With HSE06, we obtain for a substitutional Y impurity at the Nb site in rhombohedral KNbO$_{3}$ (substitution level 1/7) a calculated widest gap near the Fermi level of 3.285 eV, a calculated gap between filled and empty levels of 0.000 eV, a net spin moment of the cell of 2 μB and a largest spin moment on one atom of 0.323 μB. With ωB97X, we obtain for a substitutional Rh impurity at the Cu site in α-CuGaO$_{2}$ (7.69% Rh doping) (remark: doubtful) a calculated widest gap near the Fermi level of 6.357 eV. In the lab, undoped CuGaO2 (R-3m) shows a band gap of 2.55 eV (powder, optical absorption).